Computed values

crystal  symmetry  case  functional  remark  result  measured
AlLuO3  R3c  -  rSCAN  doubtful: it includes the strain energy of another functional's geometry  enthalpy of formation -3.7 eV per atom  -
LiOH  R3m  -4.5% axial strain in the [0001] direction  PBE  -  elastic strain energy 4.744 meV per atom; uniaxial tensile stress (negative in compression) -4.276 GPa  -
Ga5AlN6  Cm  -  PBE+D3(BJ)  -  directionally averaged hole effective mass (harmonic mean) 0.441 m_0  -
SnCuAg2  Pmm2  -1.6% biaxial strain parallel to (001)  PBEsol  -  volume 17 Å^3/atom  -
AlHf6SiC4  P-6m2  in the Ti6AlSiC4 lattice  PBE  -  average nearest-neighbour interatomic distance 2.245 angstrom; mean radius of the first coordination shell around the hafnium site 2.181 angstrom  -
GaInTe3  R32  -  PBE  -  enthalpy of formation -0.2 eV per atom  -
hexagonal GaP  -  +1.5% biaxial strain parallel to (11-20)  PBE+D3(BJ)  -  volume 21 Å^3/atom  unstrained GaP (F-43m): volume 20.24 Å³/atom (diffraction)
ordered Cd0.5Zn0.5O  Cm  initial structure: Cm (No. 8), variant 1  PET-OMat-S (machine-learned potential)  -  volume 15 Å^3/atom  -
AlB7N8  Cmm2  -  PBE+D3(BJ)  -  volume 9 Å^3/atom  -
Mg3CTe  Pm-3m  -1.6% biaxial strain parallel to (001)  PET-OMat-S (machine-learned potential)  -  volume 18 Å^3/atom  -
MgCsF3  Pm-3m  -  r²SCAN  without LO-TO splitting  highest Γ-point phonon frequency 303 cm^-1  -
GeSb2S4  R3m  -0.75% biaxial strain parallel to (0001)  LDA  -  volume 22 Å^3/atom  -
InAsO4  P3_121  -  WC  -  calculated lowest direct bandgap 2.510 eV  -
Ni3LiNa2O6  P-1  -3% biaxial strain parallel to (010)  RPBE  -  density of states N(E) averaged over approximately E_F ± 0.4 eV 0.339 states/eV per atom; spin polarization near E_F 88.73 %; highest spin magnetic moment among all atomic sites 0.785 μ_B  -
In2GaAlN4  P3m1  +2.4% uniaxial strain along [0001]  PBE0@PBE  -  calculated band gap E_g 1.9 eV  -
AgKSiF6  F-43m  -  PBEsol  doubtful: it includes the strain energy of another functional's geometry  enthalpy of formation -2.7 eV per atom  -
Fe2Co6NiSi3  I4/mmm  -2% uniaxial strain along [100]  vdW-DF-cx  -  magnetic moment 1.0 μB/atom  -
InGa3Al2N6  P3m1  +1% biaxial strain in the (11-20) plane  HSE06@PBE  -  calculated band gap E_g 2.1 eV  -
NbTaO5  Pm  -1.2% biaxial strain parallel to (010)  PBE  -  volume 14 Å^3/atom  -
GeSn2C2  R3m  -  rev-vdW-DF2  -  volume 17 Å^3/atom  -
14H-SiC  -  +0.75% biaxial strain parallel to (10-10)  PBE0@PBE  -  calculated lowest direct bandgap 4.605 eV  unstrained SiC (3C, F-43m): smallest direct gap 6.0 eV (298 K)
AlYO3  R-3c  -  PBE  -  enthalpy of formation -3.3 eV per atom  AlYO3 (perovskite, Pnma): formation enthalpy -1813.4 kJ/mol (298 K)
ordered CdS0.5Te0.5  R3m  +1% axial strain in the [1-100] direction  Stillinger-Weber (force field)  -  volume 29 Å^3/atom  -
WHf4Si5  R-3m  9 GPa  PW91  -  volume 17 Å^3/atom  -